DFT results

When Ga2In2S3Se in Cm (biaxially strained by +3% in the (100) plane, cell otherwise fixed) is calculated with HISS, the computed band gap is 1.7 eV.
When CdRh2O4 in Fd-3m is calculated with DFT (PBEsol), the computed smallest direct gap is 0.760 eV.
We ran DFT (r2SCAN) on sulvanite-type Cu3Te4V and found that its longitudinal speed of sound in a polycrystal is 3.181 km/s, its transverse speed of sound in a polycrystal is 1.853 km/s and its elastic Debye temperature is 207.3 K.
We ran PBE0-1/3 on stannite BeCu2Se4Sn (remark: doubtful: the cell isn't fully relaxed) and found that its computed band gap is 2.1 eV.
When InGa3As4 in I-42m (at 3 GPa) is calculated with hybrid DFT (HSE06), the change in volume is -3.950 %.
When Cu2Si in P-62m is calculated with DFT (LDA), the volume is 12 Å³ per atom.
When Gd3OZr in P-4m2 (-3% uniaxial strain parallel to [001]) is calculated with hybrid DFT (HSE06), the computed band gap is 0.0 eV.
When InGa2BP4 in R3m (-0.5% biaxial strain in the (0001) plane) is calculated with GFN1-xTB (tight binding), the volume is 20 Å³ per atom.
We ran rVV10 on Bi4SSeTe4 in P2/m (remark: without LO-TO splitting) and found that its highest zone-center phonon frequency is 167 cm⁻¹.
We ran PET-OMAD-S (machine-learned potential) on AgCu5 in P4/mmm (+0.75% uniaxial strain along [110]) and found that its energy relative to the unstrained cell is 0.222 meV/atom and its uniaxial stress, positive in tension is 0.780 GPa.
When WS3 in P6/mmm is calculated with r2SCAN+SOC, the computed band gap is 0.0 eV.
We ran DFT (r2SCAN) on O4SiZn2 in I-42m and found that its formation energy is -2.2 eV per atom. Experimentally, O4SiZn2 (R-3) has a formation enthalpy of -2.4233 eV/atom (298 K).
We ran hybrid DFT (HSE06) on CuRh2Si in Fm-3m (remark: doubtful: it includes the strain energy of another functional's geometry) and found that its formation energy is -0.7 eV per atom.
When Cd2MgZn3S6 in P1 is calculated with hybrid DFT (HSE06), the computed band gap is 3.0 eV.
When CCo3Pd in Pm-3m is calculated with DFT (PBEsol), the net magnetic moment is 0.7 μB per atom.
We ran DFT (PBEsol) on BHf2 in R3m and found that its lowest optical phonon at the zone centre (negative if imaginary) is 39.99 cm⁻¹.
We ran WC on CrMo3 in Immm (biaxial ε_∥ = +2%, (001) plane) and found that its density of states within about 0.2 eV of the Fermi level is 0.728 states/eV per atom and its mean Fermi velocity is 5.719 10⁵ m/s.
We ran HISS on HfCuGe in P63/mmc and found that its density of states within about 0.2 eV of the Fermi level is 0.267 states/eV per atom.
When NiSiSr in P4/nmm (biaxial ε_∥ = +0.5%, (001) plane) is calculated with CHGNet 0.3.0 (machine-learned potential) (remark: doubtful: it relaxed to a cell whose proportions differ from the given one's by over 8%), the lowest optical phonon at the zone centre (negative if imaginary) is -103.9 cm⁻¹.
When In3S2Sc2Te4Y in C2 is calculated with r2SCAN+SOC, the volume is 29 Å³ per atom.
When LN-type O3TiZn is calculated with SOGGA, the volume is 10 Å³ per atom.
When AgPd2Zn in Fm-3m is calculated with HISS, the density of states within about 0.2 eV of the Fermi level is 0.130 states/eV per atom.
When Sr6Bi3IBr2 in C2/m (+1.5% biaxial strain in the (001) plane) is calculated with DFT (r2SCAN), the energy relative to the unstrained cell is 2.548 meV/atom and the mean in-plane stress, positive in tension is 0.684 GPa.
When tetragonal FOY ([110]–[001] shear strain: +1.5%) is calculated with hybrid DFT (HSE06), the computed smallest direct gap is 6.881 eV. As measured, unstrained FOY (R-3m) has a band gap of 7.2 eV (powder).